Compound & Symmetry & Case & lab value & Functional & Result \\
\hline
Sr2ZrTiO6 & C2/m & - & - & MN12-L & calculated smallest direct gap 3.492 eV \\
Pb2HfSe4 & I4/mmm & - & - & WC & calculated smallest direct gap 0.352 eV \\
Mg2RuH6 & Fm-3m & - & - & r2SCAN & calculated smallest direct gap 3.511 eV \\
TlZnInI2Br4 & C2 & - & - & DD-PBE0+SOC & calculated smallest direct gap 3.428 eV \\
Mg3ZnSi2O8 & Cm & +3% uniaxial strain along [001], other dimensions held & - & RS-DDH & calculated smallest direct gap 6.668 eV \\
Ti2S4Br3Cl & P1 & fixed Hf2S4Br3Cl cell & - & r2SCAN+D3(BJ) & calculated smallest direct gap 1.101 eV \\
In2Ga5P7 & I-4m2 & - & - & HSE03+SOC & calculated smallest direct gap 1.875 eV \\
Pb2Sn2HgS5 & Cm & - & - & r2SCAN & calculated smallest direct gap 0.799 eV \\
M'-YTaO4 & P2/c & shear strain of +1.5% between the [010] and [100] directions & unstrained YTaO4 (C2/c): band gap 5.0 eV (transmittance) & HSE06 & calculated smallest direct gap 6.144 eV; energy relative to the unstrained cell 0.637 meV/atom; shear stress 1.108 GPa \\
LiCaIrH6 & F-43m & - & - & r2SCAN & calculated smallest direct gap 3.902 eV \\
HfZrRh2Sb2 & R3m & - & - & evGW0@r2SCAN & calculated smallest direct gap 2.017 eV \\
InAlGa2Se6 & Cm & - & - & HSE06 & calculated smallest direct gap 1.642 eV \\
Sr2SiO4 & Fddd & - & - & r2SCAN+D3(BJ)-ATM & calculated smallest direct gap 4.937 eV \\
ZnTiO3 & Pnma & - & ZnTiO3 (R-3): band gap 3.06 eV & revTPSS & calculated smallest direct gap 2.371 eV \\
K5ClI4 & Immm & - & - & RS-DDH & calculated smallest direct gap 6.389 eV \\
Sn3S5Te & P31m & - & - & HSE06 & calculated smallest direct gap 1.862 eV \\